First-principles data

With r²SCAN+D4, we obtain for BaMgF4 (Cmc21) an elastic stiffness coefficient c33 of 103 GPa, an elastic stiffness coefficient c44 of 25.3 GPa and an elastic stiffness coefficient c66 of 33.5 GPa.
Calculations on body-centered tetragonal niobium dioxide (I41/a, no. 88) with vdW-DF2 yield a formation energy per atom of -2.90 eV/atom. In the lab, NbO2 (I41/a) shows a formation enthalpy of -799.3 kJ/mol (298 K).
Calculations on LuAu2 (I4/mmm, no. 139) with r2SCAN yield a volume per atom of 19.9 Å^3/atom.
With SCAN, we obtain for orthorhombic chrome carbide a volume per atom of 8.8 Å^3/atom. As measured, it has a volume of 8.98 Å³/atom (diffraction).
With r²SCAN+D4, we obtain for bismutocolumbite (bismuth niobate) a cell length a of 5.688 angstrom, a unit cell dimension b of 11.685 angstrom and a unit cell dimension c of 4.998 angstrom. Experimentally, it has a = 5.683, b = 11.717, c = 4.985 Å (diffraction, on the paper's own axes).
Calculations on claudetite (arsenic trioxide) (lattice parameters and atomic positions from r2SCAN+rVV10) with HSE06 with spin-orbit coupling yield a calculated band-gap energy of 5.01 eV. Experimentally, As2O3 (P21/c) has a band gap of 4.0 eV (monoclinic).
With PBEsol, harmonic, on the crystal relaxed again in that, we obtain for bismuthinite (bismuth sulfide) (Pnma, no. 62) a NAC-corrected ω_max at Γ of 289 cm-1.
Calculations on A15 Ti3Au with MACE-MPA-0 (a learned potential that was trained on PBE), at its own relaxed structure and not DFT's yield a volume per atom of 16.5 Å^3/atom. Measurements on Ti3Au (Pm-3n) find a volume of 16.54 Å³/atom (diffraction).
With vdW-DF2, we obtain for L21 Co2FeSi a magnetic moment per atom of 1.37 μ_B/atom. Measurements on Co2FeSi (Fm-3m) find a saturation moment per atom of 1.5 μB (L2_1, 5 K, bulk, prepared at 1000 C).
Calculations on palladium iodate (Pbca, no. 61) with PBE+D3 yield a volume per atom of 14.8 Å^3/atom. Experiment gives it a volume of 14.76 Å³/atom (293 K, diffraction).
With revPBE, we obtain for ilmenite NiTiO3 (R-3) a spin contribution to the Ni magnetic moment of 1.52 μ_B. Experimentally, NiTiO3 (R-3) has an ordered moment of 2.2 μB (trigonal, for Ni, 4.2 K).
With HSE06, corrected for spin-orbit coupling, we obtain for Cs2ZnGe3Te8 (P212121) a calculated band-gap energy of 1.25 eV. When it is measured, the band gap is 1.07 eV (orthorhombic).
Calculations on NaYbS2 (R-3m) with r²SCAN+D3 yield a formation energy per atom of -1.95 eV/atom.
With LDA, we obtain for Ba9SrTi10O30 (P4, no. 75) a cell length a of 8.764 angstrom and a unit cell dimension c of 7.923 angstrom.
Calculations on MnP-type nickel monosilicide (Pnma, no. 62) with r²SCAN+D3 yield a formation energy per atom of -0.51 eV/atom. As measured, it has a formation enthalpy of -20.5 kcal/mol (298 K).
Calculations on rock-salt VN (Fm-3m) with AM05 yield a spin contribution to the V magnetic moment of 0.00 μ_B.
Calculations on HoPt3 (Pm-3m) (on the r2SCAN structure) with RPA yield a formation energy per atom of -1.09 eV/atom.
Calculations on Mo3Sb7 (Im-3m) with r²SCAN+D3 yield a longitudinal acoustic velocity (v_L) of 4.80 km s⁻¹, a transverse sound velocity v_t of 2.59 km s⁻¹ and a θ_Debye of 307 K. Experimentally, Mo3Sb7 (Im-3m) has a Debye temperature of 283 K (polycrystal, calorimetric, relaxation calorimetry).
With vdW-DF3-opt2, we obtain for Tl4CdI6 (P4/mnc, no. 128) a volume per atom of 36.5 Å^3/atom. In experiments on Tl4CdI6 (P4/mnc), the volume is 37.12 Å³/atom (diffraction).
Calculations on cyanospinel potassium tetracyanocadmate with rev-vdW-DF2 yield an orientation-averaged shear modulus G of 2.58 GPa, a polycrystalline elastic modulus E of 7.35 GPa, an isotropic Poisson's ratio of 0.428, an elastic stiffness coefficient c11 of 21.4 GPa, an elastic stiffness coefficient c12 of 14.7 GPa and an elastic stiffness coefficient c13 of 14.7 GPa.
Calculations on mercury indium selenide (I-4, no. 82) (lattice parameters and atomic positions from r2SCAN+rVV10) with r²SCANh yield a calculated E_g (direct) of 1.52 eV. Experimentally, it has a band gap of 1.45 eV.
Calculations on ceria (CeO2) (Fm-3m) with BLYP yield a static dielectric constant κ of 32.9. In the lab, it shows a static permittivity of 26 (cubic).
With B3LYP, we obtain for monoclinic dicopper tin trisulfide a cell length a of 6.802 angstrom, a unit cell dimension b of 11.802 angstrom, a unit cell dimension c of 6.817 angstrom and an interaxial angle β of 109.37 °. When it is measured, a = 6.653, b = 11.537, c = 6.665 Å (single crystal, single-crystal X-ray diffraction, on the paper's own axes).
Calculations on magnesium indium sulfide (Imma, no. 74) (r2SCAN-optimized structure) with G₀W₀@r²SCAN yield a calculated band-gap energy of 2.34 eV.
Calculations on YCd4O(BO3)3 (Cm, no. 8) (r2SCAN-optimized structure) with G₀W₀@HSE06 yield a calculated E_g (direct) of 5.00 eV.
Calculations on chromium gallium carbide (P63/mmc, no. 194) with revPBE yield an elastic stiffness coefficient c33 of 293 GPa, an elastic stiffness coefficient c44 of 114 GPa and an elastic stiffness coefficient c66 of 111 GPa.
With r2SCAN, we obtain for strontium peroxide (I4/mmm, no. 139) a binding energy per atom relative to free atoms of 4.56 eV/atom.
Calculations on orthorhombic calcium zirconate (Pnma, no. 62) with optB88-vdW yield an elastic stiffness coefficient c33 of 257 GPa, an elastic stiffness coefficient c44 of 80.5 GPa and an elastic stiffness coefficient c66 of 91.6 GPa.
Calculations on titanium dibromide (P-3m1, no. 164) with PBE0 (remark: in its own antiferromagnetic order) yield a magnetic moment per atom of 0.00 μ_B/atom.
Calculations on Pt2Si (I4/mmm) with optB88-vdW yield a volume per atom of 15.9 Å^3/atom. When Pt2Si (I4/mmm) is measured, the volume is 15.49 Å³/atom (diffraction).
With vdW-DF3-opt2, we obtain for Ca4Al6WO16 (I-43m) a bulk elastic modulus of 85 GPa. Measurements on Ca4Al6WO16 (sodalite type) find a bulk modulus of 59 GPa.
Calculations on InVO4 (Cmcm) with SCAN yield a cell length a of 5.734 angstrom, a unit cell dimension b of 8.494 angstrom and a unit cell dimension c of 6.628 angstrom. In experiments on InVO4 (Cmcm), a = 5.733, b = 8.501, c = 6.559 Å (powder XRD, on the paper's own axes).